Within optB86b-vdW, NiCl2 (C2/m) (remark: not the ground state) is found to have a largest spin moment on one atom of 1.440 μB. Measurements on NiCl2 (R-3m) find an ordered moment of 2.11 μB (for Ni).
Within DFT-HSE06, VWO$_{4}$ (P2/m) is found to have a largest spin moment on one atom of 1.497 μB.